ordered W0.75Mo0.25O3 (I4mm), uniaxially strained by -0.8% along [110] by DFT-r2SCAN -> atomic volume 14.0 Å^3/atom
VGe2 (I4/mmm), at 3 GPa by DFT-PBEsol -> cell length a 3.222 Å, c 8.132 Å, mass density 7.721 g/cc, mean NN distance 2.624 Å, average nearest-neighbor distance at the 10-coordinate V site 2.654 Å
Fe2Co3Pt3 (P4mm) by EAM (force field) -> lowest Γ-point phonon frequency excluding acoustic modes (imaginary reported as negative) 94.45 cm⁻¹
Ti3CN2 (Immm), biaxially strained by -1.6% in the (001) plane by DFT-PBE -> atomic volume 9.6 Å^3/atom
wurtzite copper monochloride (P63mc) by DFT-PBEsol -> conduction-band effective mass 0.21 m0; vs experiment: CuCl (F-43m): electron mass = 0.43 m_e
LaNiSnH2 (P63/mmc), uniaxially strained by +3% along [0001] by DFT-r2SCAN -> atomic volume 15.1 Å^3/atom
BaReO3 (P63/mmc) by DFT-PBEsol -> density of states at the Fermi energy 0.165 states/eV per atom
Cr2SbTe (P-6m2), biaxially strained by -1.2% in the (0001) plane by DFT-HSE06 -> net spin moment 1.76 Bohr magnetons per atom
Sr2TiNbO6 (I4/m), biaxially strained by +1% in the (001) plane by DFT-PBE -> average DOS within approximately ±0.2 eV of the Fermi level 0.227 states/eV per atom, ΔE vs. the undeformed cell 2.224 meV atom⁻¹, mean in-plane normal stress in the tension-positive convention 2.983 GPa
TaAl (R-3m) by DFT (LDA) -> atomic volume 16.5 Å^3/atom
HfZr2N3 (I4/mmm), biaxially strained by +2% in the (100) plane by PET-MAD-S 1.6 (machine-learned potential) -> atomic volume 12.3 Å^3/atom
Hg4SeTe3 (R3m), +0.5% uniaxial strain along [0001] by AM05 -> ΔE vs. the undeformed cell 0.132 meV atom⁻¹, tension-positive uniaxial stress 0.287 GPa
ordered LiTa0.5Nb0.5O3 (R3) by HSE06@PBE -> calculated minimum direct band gap 6.066 eV
ordered Hf0.5Zr0.25Ti0.25O2 (R3m), at 2 GPa by DFT-PBE -> atomic volume 10.6 Å^3/atom
ScIn3O6 (R32), R32 site ordering, fraction of unlike pairs = 50% by DFT-PBE (remark: doubtful) -> direction-averaged hole mass mh (harmonic mean) 2.065 m0
Mn3Al (Fm-3m) by DFT-PBE (remark: not the ground state) -> average DOS within approximately ±0.2 eV of the Fermi level 1.392 states/eV per atom, mean Fermi velocity ⟨vF⟩ 1.571 10⁵ m/s, spin polarisation in the vicinity of the Fermi level 25.16 %, max. atomic spin moment ms 0.878 μB
TaNbO5 (P1) by DFT-r2SCAN -> cell length a 7.021 Å, lattice parameter b 7.148 Å, c 7.233 Å, mass density 6.536 g/cc, mean NN distance 1.923 Å
Nb3Ta3PtAl (R3), biaxially strained by +1.5% in the (0001) plane by LAK -> average DOS within approximately ±0.2 eV of the Fermi level 1.086 states/eV per atom
ordered CuInSe0.5S1.5 (C2) by PBE0 -> calculated Eg 1.75 eV; vs experiment: CuInSe0.5S1.5 (alloy, I-42d): band gap = 1.3 eV (film, spray pyrolysis)
MnCoNi2 (Pmmm), uniaxially strained by +1% along [001], zero transverse strain by PW91 -> average DOS within approximately ±0.4 eV of the Fermi level 1.190 states/eV per atom, max. atomic spin moment ms 2.914 μB
Ga4Al3Sb7 (R3m) by PET-OMat-S (machine-learned potential) -> C44 25.58 GPa, Voigt-Reuss-Hill Poisson ratio ν_VRH 0.246, Vickers hardness (empirical model) 4.343 GPa, longitudinal sound speed in the polycrystalline material 4.230 km/s, vt (polycrystal) 2.454 km/s, elastic-constant Debye temperature TD 260.6 K
hcp Y (P63/mmc) by DFT-PBE (remark: without LO-TO splitting) -> maximum zone-center phonon frequency (no LO-TO splitting) 152 cm⁻¹
S (elemental sulfur) (Cmmm) by DFT-PBE -> atomic volume 17.1 Å^3/atom; vs experiment: S (Fddd): volume = 25.76 Å³/atom (298 K, diffraction)
zinc-blende gallium monophosphide (F-43m) by GFN1-xTB (tight binding) -> Vickers hardness (empirical model) 5.905 GPa, longitudinal sound speed in the polycrystalline material 5.707 km/s, vt (polycrystal) 3.247 km/s, elastic-constant Debye temperature TD 380.4 K; vs experiment: Knoop hardness = 8.24 GPa, longitudinal speed of sound = 6.33 km/s, transverse speed of sound = 3.75 km/s, Debye temperature = 460 K (zincblende, 0 K)
rhombohedral tungsten(IV) sulfide by PBE+D3(BJ) -> atomic volume 17.4 Å^3/atom; vs experiment: volume = 17.74 Å³/atom (diffraction)
MnFe2Al (I4/mmm) by DFT-r2SCAN -> net spin moment 0.65 Bohr magnetons per atom; vs experiment: MnFe2Al (Fm-3m): saturation moment per atom = 0.3425 μB (2 K, spontaneous magnetization)
MoSeTe, ultrathin sheet, biaxial strain ε∥ = +3.6% by DFT (LDA) -> E_vac − E_CBM 4.59 eV
MgZn5S6 (Cm) by HSE06@PBE -> calculated Eg 3.32 eV
Na2Cu4S3 (C2/m), biaxially strained by -2.4% in the (010) plane by DFT-HSE06 -> calculated minimum direct band gap 1.021 eV
CaZn3O4 (Amm2), biaxially strained by +2% in the (010) plane by DFT-PBEsol -> calculated Eg 1.04 eV
CuInW2O8 (P2), uniaxially strained by -2% along [001] by DFT-PBE (remark: doubtful) -> conduction-band effective mass 1.78 m0
Cu2CaSnSe4 (I-42m) by DFT-PBEsol -> bulk modulus K 55 GPa